DFT results

DFT (r2SCAN) gives LaPd₂In (P6₃/mmc, no. 194) a density of 8.76 g/cm³, an energy above competing phases of -9 meV/atom, a cohesive energy of 4.48 eV/atom and a states at Fermi level of 0.49 per eV per atom.

r2SCAN+rVV10 gives ordered Cd₀.₂₅Zn₀.₇₅Te (P-43m, no. 215) a lattice thermal conductivity in its best direction at 300 K by the Boltzmann equation in r2SCAN of 7.75 W/(m K).

strained cells' levels (r2SCAN, without spin-orbit coupling) predicts that ZrGeO₃ (R-3, no. 148) has a holes' deformation potential of 0.8 eV.

r2SCAN with the coupling to phonons predicts that Sc₃SeS₂ (P-3m1, no. 164) (spin-orbit: if heavy) has a Sommerfeld coefficient γ in r2SCAN, with any correction for spin-orbit coupling of 13.21 mJ/(mol K²).

DFT (r2SCAN) predicts that Zr₂ZnN (P6₃/mmc, no. 194) has a magnetic moment of 0.00 μB per atom.

r2SCAN+rVV10 gives Tl₂BiSbTe₄ (P2/m, no. 10) a density of 7.63 g/cm³, an energy above competing phases of 2 meV/atom and a cohesive energy of 2.80 eV/atom.

DD-r2SCANH with spin-orbit coupling predicts that Sr3AsP2 (P-62m) has a calculated band gap of 1.34 eV.

r2SCAN+rVV10 predicts that BiSbTeSe₂ (R3m, no. 160) has a volume of 30.1 Å³ per atom.

r2SCAN+U+rVV10 with independent particles and r2SCAN+U+rVV10's gap predicts that RbMo3Cl7 (C2/c) has a Abbe number of 7.1, a spread of the onset of absorption between polarisations of 0.07 eV and an electronic permittivity by independent particles of 5.28.

time-dependent r2SCAN gives Ag2FeSiSe4 (Pmn21) a main peak of electron energy loss by TDDFT of 17.4 eV.

r2SCAN, from the optical spectrum gives Er₂Cu₂Pb (Cmmm, no. 65) a plasma energy of the free electrons of 4.60 eV.

DFT (r2SCAN) gives distrontium rhodate (I4/mmm, no. 139) a bulk modulus of 141 GPa.

G0W0@r2SCAN gives tantalum(II) oxide (Pm-3m, no. 221) a narrowing of the bands at the Fermi level by G0W0 from r2SCAN of 2 %, an occupied bandwidth by G0W0 from r2SCAN of 10.43 eV and a quasiparticle weight Z at the Fermi level by G0W0 from r2SCAN of 0.714.

r2SCAN+rVV10 gives the (010) surface plane of Mg₂CdZnS₄ (Pmn2₁, no. 31) a surface energy of 0.58 J/m².

DFT (r2SCAN) predicts that Ti3B4 (Immm) has a lowest plasma frequency of any direction of 3.21 eV, a highest plasma frequency of any direction of 5.17 eV, a plasma frequency along a of 5.17 eV, a plasma frequency along b of 3.44 eV, a plasma frequency along c of 3.21 eV and a root-mean-square Fermi velocity of 4.50 10⁵ m/s.

r2SCANh predicts that Cu₂ZnSiTeSe₃ (Cm, no. 8) has a magnetic moment of 0.00 μB per atom.

DFT (r2SCAN) predicts that Ba₂LaO₃ (Immm, no. 71) has a resistivity at 300 K of a square wire 8 nm wide in r2SCAN, with any correction for spin-orbit coupling of 51.1 μΩ cm, a Drude lifetime of the electrons at 300 K in r2SCAN, with any correction for spin-orbit coupling of 9.4 fs, a phonon-limited resistivity at 77 K by Ziman's formula in r2SCAN, with any correction for spin-orbit coupling of 4.50 μΩ cm, a plasma energy in r2SCAN, with any correction for spin-orbit coupling of 3.90 eV, a rise of the phonon-limited resistivity with temperature at 300 K in r2SCAN, with any correction for spin-orbit coupling of 0.381 % per K and a ratio of the highest to the lowest resistivity by direction of 1.37.

DFT (r2SCAN) gives V₆AlSn (P4/mmm, no. 123) a density of 6.29 g/cm³, an energy above competing phases of 36 meV/atom, a cohesive energy of 4.54 eV/atom and a states at Fermi level of 0.58 per eV per atom.

phonons at Γ and the response to a field (r2SCAN) gives ZnSiAsP (I2₁2₁2₁, no. 24) a static permittivity, as AMSET was given it of 11.9 and a polar phonon's effective energy of 42 meV.

G0W0@r2SCAN gives NaInGeSe₄ (I-4, no. 82) a calculated excess of the least direct gap over the band gap by G0W0, before the exciton of 0.00 eV.

r2SCAN's bands fitted to HSE06's (with spin-orbit coupling) predicts that Na₂AuAs (Cmcm, no. 63) has a band gap of the bands used, in HSE06 with spin-orbit coupling of 0.69 eV.

DFT (r2SCAN) gives TiAsTe (Immm) a shear modulus of 69 GPa and a Young's modulus of 164 GPa.

DFT (r2SCAN) predicts that rock salt calcia has an electronic permittivity by r2SCAN of 3.53. Experiment gives CaO (Fm-3m) an electronic permittivity of 3.27.

DFT (r2SCAN) predicts that CdAlON (Pmc21) has a magnetic moment of 0.00 μB per atom.